Computed values

HgPtAs (mercury platinum arsenide) (space group P4/nmm), external pressure of 1.5 GPa by r2SCAN+SOC (remark: doubtful) -> density of states within about 0.2 eV of the Fermi energy 0.450 states/eV per atom
ZnSiN2 (space group P3m1), at 3 GPa by PET-OMAD-S (machine-learned potential) (remark: without LO-TO splitting) -> highest phonon wavenumber at q = 0 (without LO–TO splitting) 1013 cm⁻¹
intermetallic PdCd3 (space group Pm-3m) by LDA (remark: doubtful) -> density of states within about 0.2 eV of the Fermi energy 0.298 states/eV per atom
GaP (gallium phosphide) (space group R-3m) by r2SCAN -> volume per atom 20.4 Å³/atom; vs observed: GaP (F-43m): volume 20.24 Å³/atom (diffraction)
Mg8TbGdAu2 (space group Cmmm) by PBE+U -> formation enthalpy -0.34 eV per atom
Al2PAs (space group R3m) by MS2 -> volume per atom 21.6 Å³/atom
ScInN2 (scandium indium nitride) (space group Pmn2_1), +0.8% strain applied along the [001] axis by PBEsol -> lowest zone-center optical phonon frequency (negative if imaginary) 95.89 cm⁻¹, orientationally averaged electronic relative permittivity ε_r,∞ 6.988, static refractive index n(0) averaged over directions 2.643
TaWAs2 (tantalum tungsten arsenide) (space group Pmm2) by r2SCAN+SOC -> density of states within about 0.2 eV of the Fermi energy 0.398 states/eV per atom, avg. Fermi velocity v_F 4.146 10⁵ m/s